First-principles data

Compound; Space group; Case; expt.; Functional; Remark; Result
LiAgSO₄(100); I4̄; 12.7 Å thick; -; HSE06; -; valence band maximum below the vacuum level 7.96 eV
Zr₄PtAg(110); P4/mmm; 9.4 Å thick; -; PBEsol; -; surface energy γ 1.87 J m-2
Tl₃In₂I₅; C2/m; Cd_In defect, 1 out of 6; -; r2SCAN; -; "net magnetic moment of the simulation cell (spin only) 1 Bohr magnetons; highest spin moment of any atom 0.477 Bohr magnetons"
IrRhPd(101̄0); P3̄m1; 4.7 Å thick; -; r²SCAN+SOC; -; computed band gap 0.00 eV
AgC₄N₃; Ima2; Pt_Ag defect, 1 out of 6; -; rVV10; -; "computed maximum bandgap in the neighbourhood of the Fermi energy 1.872 eV; computed HOMO-LUMO gap 0.456 eV"
antifluorite Li2S; Fm-3m; -; -; HSE06@PBE; -; computed direct band gap 5.322 eV
Cr₂SbTe₆; P3̄1m; -; -; PBEsol+DMFT; not the ground state; "largest local d moment surviving at long times in the paramagnet 3.083 Bohr magnetons; max. instantaneous d moment 3.363 Bohr magnetons"
CoAu₂CuSn₄; P3m1; -; -; PET-OMat-S (machine-learned potential); -; formation energy from the elements -0.11 eV/atom
Sn3Ge2Se10; P-1; neutral Sn interstitial, 30-atom cell; -; rVV10; -; mean density of states in a window of roughly ±0.4 eV centred on E_F 0.298 states/eV per atom
UBC(100); Cmcm; 3.6 Å thick; -; PBEsol; -; electron work function 3.17 eV
zircon DyVO₄(110); -; 7.6 Å thick; -; PBEsol; -; valence band maximum below the vacuum level 5.84 eV
CdZnI4; P-4m2; -; -; DD-PBE0; -; "computed maximum bandgap in the neighbourhood of the Fermi energy 3.860 eV; computed HOMO-LUMO gap 3.860 eV"
wolframite-type NiMoO₄; -; -; band gap = 1.7 eV (polycrystal, 295 K, optical reflectance edge); SOGGA11; -; "computed maximum bandgap in the neighbourhood of the Fermi energy 0.400 eV; computed HOMO-LUMO gap 0.400 eV"
Fe₂Pd₈Au; -; (001)-oriented film, ~12 Å thick, indexed on the ordered crystal's axes, outermost Pd replaced by Pt; -; HSE12s; -; computed band gap 0.00 eV
In₄Al₄P₅Sb₃; Pm; P_Sb⁰ defect (next to 1 Al and 3 In), 64-site supercell, all Δμ = 0 relative to the elemental phases; -; optB86b-vdW; doubtful: it includes the strain energy of another functional's geometry; defect formation enthalpy ΔH_f -0.70 eV
Sc₄GeAsTe₂; P2/m; Sn_As defect, 1 out of 4; -; LDA; doubtful: it includes the strain energy of another functional's geometry; substitutional energy 2.07 eV
Nb₆TeSe; Pm3̄; -; -; PBEsol; -; "mean density of states in a window of roughly ±0.4 eV centred on E_F 0.547 states/eV per atom; Hill shear modulus 88.60 GPa; E_VRH 228.3 GPa; maximum phonon frequency at Γ (simulation cell) 282.1 cm-1; energy relative to the composition-weighted average of Nb₃Te and Nb₃Se in their Pm3̄n forms 18.60 meV atom⁻¹; Voigt-Reuss-Hill Poisson ratio ν_VRH 0.288"
La₃ScO₆; Amm2; -; -; HSE06; -; "a-axis length 3.892 Å; unit-cell edge length b 9.420 Å; c-axis lattice parameter 8.515 Å; ρ_calc 5.933 g/cm³; mean nearest-neighbor separation 2.245 Å; shortest nearest-neighbor distance 1.989 Å"
SbGaSe₂Te; Pm; -; -; HSE06+D3; -; "a-axis length 7.057 Å; unit-cell edge length b 3.924 Å; c-axis lattice parameter 10.59 Å; ρ_calc 5.613 g/cm³; mean nearest-neighbor separation 2.602 Å; angle between the a and c axes of the conventional cell 105.8 deg"
V₂Ir₉Zn; P4/mmm; -; -; r2SCAN; -; "a-axis length 3.819 Å; c-axis lattice parameter 11.45 Å"
6H-BaFeO₃; P6₃/mmc; Sc_Ba defect (site 2 of 2), 1 out of 6; -; r2SCAN; doubtful: the run may have ended in a false, metastable or unconverged electronic or spin state; "mean density of states in a window of roughly ±0.4 eV centred on E_F 0.228 states/eV per atom; spin polarization P close to the Fermi level -96.87 %; net magnetic moment of the simulation cell (spin only) 19 Bohr magnetons; highest spin moment of any atom 3.910 Bohr magnetons"
V7Ni; I4/mmm; -; -; r2SCAN; -; "a-axis length 4.164 Å; c-axis lattice parameter 11.82 Å"
TiBiAl₂O₆; R3; Zr_Ti defect, 1 out of 4; -; r2SCAN; -; "a-axis length 5.221 Å; c-axis lattice parameter 13.22 Å; ⟨d⟩ from the doped site to its 6 NNs 2.152 Å; ΔV/V (per-atom volumes) 0.779 %"
LaAg₃Al₂; P6/mmm; Pb_Al defect, 1 out of 12; -; r²SCAN-L; -; mean density of states in a window of roughly ±0.4 eV centred on E_F 0.597 states/eV per atom